Calculations on sodium nickel dioxide in P21/c, No. 14 with HSE12s yield a volume per atom of 10 Å³ per atom. Experimentally, NaNiO2 (C2/m) has a volume of 9.98 Å³/atom (diffraction).